Computed values

With an optimally tuned hybrid with spin-orbit coupling, we obtain for Pb<sub>2</sub>V<sub>2</sub>O<sub>5</sub>(SeO<sub>3</sub>)<sub>2</sub> (#2) (on the r2SCAN structure) a calculated least direct gap of 4.18 eV.

When Cu3Au (Pm-3m) is measured, the volume is 13.08 Å³/atom (diffraction). Calculations on L12 Cu<sub>3</sub>Au with r2SCAN+rVV10 yield a volume of 12.8 Å³/atom.